Relaxed structures from a DFT study of interstitial Mg in CdTe (F-43m)

They can include metastable forms and reference structures, such as a clean host or a free molecule. Learned potentials proposed many of the starting structures, and made any amorphous part.

A periodic cell (Cd27MgTe27, charge +1, net moment 1 μB), relaxed in DD-RSH-CAM:
55
Lattice="9.7754 0 -9.7754 0 9.7754 -9.7754 9.7754 9.7754 0" pbc="T T T"
Te 11.405 11.44 -17.91
Te 14.691 14.669 -17.891
Te 17.922 17.95 -17.917
Cd 9.788 6.56 -16.302
Cd 13.014 9.818 -16.277
Cd 9.774 13.05 -16.27
Te 11.397 8.169 -14.653
Te 8.123 11.428 -14.654
Te 17.897 14.664 -14.691
Te 14.649 17.914 -14.66
Te 14.653 11.477 -14.642
Mg 14.629 14.583 -14.639
Te 11.432 14.662 -14.615
Cd 9.72 9.771 -13.067
Cd 9.778 3.284 -13.033
Cd 6.588 6.606 -12.954
Cd 13.021 6.556 -13.018
Cd 16.29 9.811 -13.002
Cd 12.859 12.9 -12.847
Te 11.401 4.901 -11.4
Te 14.655 8.167 -11.394
Te 4.875 11.429 -11.407
Te 17.916 11.441 -11.399
Te 8.13 14.679 -11.405
Te 14.614 14.658 -11.417
Te 11.397 17.949 -11.391
Te 8.161 8.171 -11.34
Te 11.289 11.297 -11.294
Cd 9.772 0.05 -9.765
Cd 6.5 3.272 -9.764
Cd 13.034 3.288 -9.77
Cd 9.746 6.462 -9.757
Cd 16.309 6.564 -9.781
Cd 6.432 9.775 -9.779
Cd 9.756 13.109 -9.753
Cd 3.229 6.556 -9.749
Cd 13.067 9.775 -9.721
Te 11.325 8.176 -8.176
Te 8.212 11.303 -8.218
Te 8.116 4.882 -8.112
Te 4.86 8.156 -8.112
Te 14.653 11.425 -8.122
Te 11.406 14.675 -8.125
Cd 6.662 12.925 -6.655
Cd 12.945 6.621 -6.602
Cd 6.517 0.027 -6.514
Cd 3.264 3.294 -6.492
Cd 6.502 6.54 -6.494
Cd 9.778 9.78 -6.434
Te 4.869 4.919 -4.866
Te 8.119 8.155 -4.857
Te 11.409 11.427 -4.877
Cd 6.498 3.295 -3.257
Cd 3.247 0.03 -3.246
Cd 9.763 6.557 -3.225

A periodic cell (Cd27MgTe27, charge +1, net moment 1 μB), relaxed in DD-RSH-CAM:
55
Lattice="9.7754 0 -9.7754 0 9.7754 -9.7754 9.7754 9.7754 0" pbc="T T T"
Te 11.408 11.417 -17.912
Te 14.659 14.648 -17.928
Te 17.907 17.925 -17.91
Cd 9.761 6.549 -16.282
Cd 13.003 9.777 -16.277
Cd 16.281 13.042 -16.287
Te 11.395 8.141 -14.652
Te 14.663 11.387 -14.673
Te 17.923 14.651 -14.674
Te 14.664 17.92 -14.675
Te 8.139 11.418 -14.637
Te 11.378 14.664 -14.647
Cd 9.773 3.278 -13.023
Cd 6.614 6.533 -13.032
Cd 13.028 6.528 -13.026
Cd 9.774 9.78 -13.04
Cd 16.27 9.787 -13.005
Cd 13.018 12.92 -13.023
Mg 13.021 16.316 -13.02
Te 11.399 4.889 -11.406
Te 14.652 8.141 -11.398
Te 8.149 8.167 -11.383
Te 4.899 11.417 -11.384
Te 11.375 11.384 -11.374
Te 17.906 11.421 -11.412
Te 8.122 14.658 -11.366
Te 14.651 14.656 -11.395
Te 11.385 17.932 -11.372
Cd 13.017 3.273 -9.782
Cd 9.783 6.522 -9.787
Cd 16.275 6.547 -9.755
Cd 6.524 9.802 -9.756
Cd 13.046 9.778 -9.771
Cd 9.777 13.053 -9.756
Cd 9.698 0.063 -9.711
Cd 6.559 3.214 -9.71
Cd 3.255 6.542 -9.65
Te 11.374 8.169 -8.156
Te 8.134 4.929 -8.138
Te 4.903 8.174 -8.117
Te 8.145 11.419 -8.135
Te 14.635 11.419 -8.137
Te 11.388 14.662 -8.115
Cd 6.559 0.063 -6.563
Cd 9.705 3.215 -6.567
Cd 13.018 6.532 -6.619
Cd 3.258 3.28 -6.493
Cd 6.498 6.527 -6.484
Cd 9.768 9.803 -6.509
Te 4.88 4.891 -4.871
Te 8.121 8.178 -4.891
Te 11.392 11.414 -4.884
Cd 3.261 0.092 -3.245
Cd 6.51 3.287 -3.248
Cd 9.645 6.554 -3.225

A periodic cell (Cd27MgTe27), relaxed in DD-RSH-CAM:
55
Lattice="9.7754 0 -9.7754 0 9.7754 -9.7754 9.7754 9.7754 0" pbc="T T T"
Te 14.716 14.669 -17.956
Te 11.414 11.444 -17.906
Te 17.928 17.954 -17.923
Cd 13.023 9.813 -16.263
Cd 9.775 13.052 -16.259
Te 8.125 11.423 -14.65
Te 17.965 14.659 -14.719
Te 14.649 17.965 -14.664
Te 11.39 8.181 -14.642
Te 14.657 11.439 -14.639
Mg 14.63 14.576 -14.637
Te 11.376 14.662 -14.591
Cd 9.791 3.29 -13.043
Cd 6.544 6.542 -13.006
Cd 13.013 6.565 -13.009
Cd 9.707 9.77 -13.046
Cd 16.279 9.803 -13.007
Cd 12.88 12.925 -12.864
Te 11.391 4.913 -11.389
Te 8.12 8.132 -11.375
Te 14.642 8.18 -11.385
Te 4.881 11.427 -11.407
Te 17.914 11.445 -11.408
Te 8.13 14.675 -11.409
Te 14.588 14.656 -11.354
Te 11.393 17.959 -11.387
Te 11.297 11.313 -11.304
Cd 9.77 0.065 -9.763
Cd 13.043 3.294 -9.78
Cd 9.739 6.49 -9.752
Cd 6.443 9.772 -9.787
Cd 16.264 13.047 -9.764
Cd 3.224 6.561 -9.733
Cd 13.044 9.775 -9.707
Cd 9.753 13.112 -9.749
Te 8.2 11.313 -8.207
Te 8.123 4.881 -8.12
Te 11.353 8.142 -8.138
Te 4.868 8.165 -8.112
Te 14.649 11.421 -8.124
Te 11.41 14.669 -8.125
Cd 12.992 6.563 -6.563
Cd 6.645 12.953 -6.64
Cd 6.513 0.032 -6.512
Cd 3.268 3.29 -6.494
Cd 6.509 6.538 -6.502
Cd 0.033 6.562 -6.531
Cd 9.782 9.779 -6.441
Te 4.867 4.926 -4.863
Te 8.119 8.16 -4.863
Te 11.411 11.425 -4.883
Cd 3.254 0.035 -3.254
Cd 6.5 3.291 -3.26
Cd 9.749 6.561 -3.223
Cd 6.537 6.566 -0.027
